DFT results

| Crystal | Symmetry | Case | Method | Remark | Result | lab value |
|---|---|---|---|---|---|---|
| FeF3 | R32, rhombohedral | - | r2SCAN+U | - | calculated least direct gap 3.93 eV | - |
| Mn2CoF6 | Immm, orthorhombic | - | r2SCAN+U | - | calculated least direct gap 3.66 eV | - |
| InCuRb2Cl6 | Fm-3m, cubic | - | HSE06 | - | calculated least direct gap 1.25 eV | - |
| BeLiAs | P4/nmm, tetragonal | - | PBE | - | calculated least direct gap 1.31 eV | - |
| MgCuAcS3 | Cmcm, orthorhombic | - | HSEsol | - | calculated least direct gap 2.48 eV; density 5.80 g/cm³; energy above competing phases 4 meV/atom | - |
| W2HfO8 | C2/m, monoclinic | - | HSE06 | - | calculated least direct gap 4.76 eV; density 5.98 g/cm³; energy above competing phases 7 meV/atom | - |
| PbBr2 | P-62m, hexagonal | - | HSEsol | - | calculated least direct gap 3.23 eV; density 7.15 g/cm³ | PbBr2 (Pnma): band gap 4.1 eV (8 K, two-photon excitation spectroscopy), density 6.676 g/cm³ (273 K) |
| monoclinic BaBiO3 | C2/m | - | HSE06 | - | calculated least direct gap 1.77 eV | - |
| Sn2Rb2O3 | R-3m, rhombohedral | - | HSE06 | - | calculated least direct gap 1.65 eV | - |
| Cu4SiAs2P6 | C2/c, monoclinic | - | HSE06 | - | calculated least direct gap 1.99 eV; density 4.59 g/cm³; energy above competing phases 15 meV/atom | - |
| Mg2Li2GeO5 | P2_1, monoclinic | - | HSE06 | - | calculated least direct gap 5.39 eV | - |
| Cs2BaEuI6 | R3 | - | PBE | - | calculated least direct gap 1.27 eV | - |
| Zn3Rb2O4 | C2/c, monoclinic | - | HSE06 | - | calculated least direct gap 3.08 eV; density 5.07 g/cm³; energy above competing phases -27 meV/atom | - |
| BiY2O4Cl | P4mm, tetragonal | - | HSE06+D3 | - | calculated least direct gap 3.41 eV; density 6.38 g/cm³; energy above competing phases 53 meV/atom | - |
| orthorhombic BaSi2O5 | - | - | HSE06 | - | calculated least direct gap 6.77 eV | - |
| Al2CuSe3Br | Cm, monoclinic | - | HSE06 | - | calculated least direct gap 2.50 eV | - |
| K2Mg(CO3)(HCO3)2·H2O | P1, triclinic | - | PBE0 | - | calculated least direct gap 6.65 eV; density 2.00 g/cm³ | - |
| TbRbS2 | R-3m, rhombohedral | - | HSE06 | 4f levels left out | calculated least direct gap 3.79 eV | - |
| PbSiN2 | I-42d, tetragonal | - | HSE06 | - | calculated least direct gap 1.51 eV | - |
| alpha-Li3BN2 | - | - | HSE06 | - | calculated least direct gap 5.24 eV | - |
| CaMgTe2 | Pna21 | - | HSE06 | - | calculated least direct gap 2.75 eV | - |
| BaLa2O4 | Cc | - | HSE06 | - | calculated least direct gap 5.25 eV | - |
| BaLiP | P-6m2, hexagonal | - | HSE06 | - | calculated least direct gap 1.37 eV | - |
| ordered AgTe2I0.5Br0.5 | C2, monoclinic | - | HSE06 | - | calculated least direct gap 1.64 eV | - |
| Y2LuO4F | R-3m, rhombohedral | - | HSE06 | - | calculated least direct gap 5.55 eV; density 6.59 g/cm³; energy above competing phases 166 meV/atom | - |
| KIOF4 | P2_1/m, monoclinic | - | HSE06 | - | calculated least direct gap 6.75 eV | - |
| MgAl2O5H2 | C2/m, monoclinic | - | HSE06 | - | calculated least direct gap 7.09 eV | - |
| Ge3Ir2S3 | R-3, rhombohedral | spin-restricted | PBE | - | calculated least direct gap 0.15 eV | - |
| Al2CaAs2 | R-3m, rhombohedral | - | r2SCAN+rVV10 | - | calculated least direct gap 1.49 eV | - |
| cubic perovskite PbGeO3 | - | - | HSE06 | - | calculated least direct gap 3.10 eV; density 9.67 g/cm³; energy above competing phases 224 meV/atom | PbGeO3 (phase not stated): density 6.54 g/cm³ (single crystal) |
| AuCs4SbCl10 | Cmmm, orthorhombic | - | HSE06 | - | calculated least direct gap 0.57 eV | - |
| Fe7K2O11 | P1, triclinic | - | r2SCAN+U | - | calculated least direct gap 1.15 eV | - |